DFT results

At the DFT (PBE) level, the (010) face of orthorhombic TiW (space group #65) (13.7 Å film) shows an average DOS within approximately ±0.2 eV of the Fermi level of 1.495 states/eV per atom.

According to WC, Nb substituting for Hf (NbHf) (4-fold site) in rhombohedral Hf₂IrAgSn₂ (space group #160) (1 in 8) (remark: doubtful: the moment doesn't fit the electron count, so bands are partly filled on this k-mesh) has a total spin moment per cell of 0.521 μB and a maximum spin magnetic moment on a single atom of 0.377 μB.

At the DFT (PBEsol) level, RuNiSi2 (space group P21) shows a V/N of 12.0 Å3/atom.

According to DFT-LDA, a (112̄0)-cut slab of TaN (about 10 Å thick, with W for the outermost Ta) has a workfunction of 5.02 eV.

According to DFT (PBEsol), the (112̄0) face of rhombohedral GaBSb₂ (space group #160) (8.0 Å film) has a γ_surf of 0.52 J/m^2.

At the RPBE level, La substituting for Ta (LaTa) in orthorhombic Ta₂NiS₅ (space group #63) (25% La) shows a theoretical occupied-unoccupied gap of 0.000 eV.

At the DFT (PBEsol) level, the (100) face of tetragonal LaRu₂As₂ (space group #139) (6.3 Å film) shows a workfunction of 4.06 eV.

At the DFT (PBEsol) level, LaSO (space group Cmce) shows a lattice constant a of 13.16 angstrom, a lattice constant b of 5.873 angstrom and a lattice parameter c of 5.869 angstrom. Experiment gives it a = 13.215, b = 5.943, c = 5.938 Å (diffraction, on the paper's own axes).

At the DFT (PBEsol) level, a neutral Li vacancy (6-fold site) in Li3N (space group P6/mmm) (32-atom cell) shows a maximum spin magnetic moment on a single atom of 0.290 μB.

According to HSE06@PBE, defect chalcopyrite HgGa₂Se₄ (space group #82) has a theoretical largest gap near E_F of 1.781 eV and a theoretical occupied-unoccupied gap of 1.781 eV. In the lab, it shows a band gap of 1.95 eV (defect chalcopyrite, 298 K).

At the DFT (PBEsol) level, Cl substituting for S (ClS) in hexagonal Na₄CaCS (space group #187) (1 in 4) shows an average DOS within approximately ±0.4 eV of the Fermi level of 0.172 states/eV per atom.

According to DFT-LDA, a neutral W vacancy (VW) in 2H-WSe₂ (24-atom cell, W-rich) (remark: doubtful: it includes the strain energy of another functional's geometry) has an E_f of 5.03 eV.